Computed values

Crystal  Space group  System  observed  Method  Remark  Result
KSrCO3F  No. 187  uniaxial ε_[0001] = +1.5%, ε⊥ = 0  -  r2SCAN  doubtful  harmonic average of the effective mass of holes over crystal directions 1.986 m_0
scheelite-type AgReO4  -  +3.6% biaxial (100) strain at constant perpendicular cell length  -  r2SCAN  -  electron effective mass 1.13 m_0
In2Al2O3S3  R3  at 15 GPa  -  PBE+D3  -  electronic DOS in a window of about ±0.2 eV centered on the Fermi energy 0.168 states/eV per atom
CdTe  P63/mmc  -  CdTe (F-43m): volume = 34.01 Å³/atom (diffraction)  PBEsol  -  mean atomic volume 27.3 A^3/atom
GaAl2Sb2As  P3m1  +3% biaxial strain in the (10-10) plane  -  PET-OMAD-S (machine-learned potential)  -  mean atomic volume 27.8 A^3/atom
RuCuNi  No. 107  -  -  PET-OMat-S (machine-learned potential)  -  G_VRH 80.64 GPa; Young's modulus E in the Hill approximation 212.8 GPa; C11 298.2 GPa; C12 140.8 GPa; C13 168.2 GPa; C33 228.1 GPa
W3MoO12  No. 99  -  -  PBE  -  mean atomic volume 14.3 A^3/atom
BaSrZr2O6  No. 38  -  -  PBEsol  -  electron effective mass 0.58 m_0
Ta2NbN3  No. 143  -  -  PBEsol  -  lattice parameter a 5.186 Å; c 5.791 Å; density ρ 12.23 g/cm³; mean nearest-neighbor separation 2.077 Å
rhombohedral LiNbO3  No. 161  -0.5% uniaxial deformation along [11-20]  unstrained LiNbO3 (R3c): smallest direct gap = 4.3 eV (single crystal, 298 K, direct transition)  HSE06@PBE  -  computed smallest direct gap 5.490 eV
Ti2CoCu  No. 11  -  -  PET-OMat-S (machine-learned potential)  -  mean atomic volume 13.9 A^3/atom
Mg5ZnO6  C2/m  -  -  PBEsol  -  min. optical phonon freq. at Γ (imag. as negative) 138.9 cm-1; one-third of the trace of the high-frequency dielectric tensor 3.444; long-wavelength refractive index n∞ averaged over polarisation directions 1.856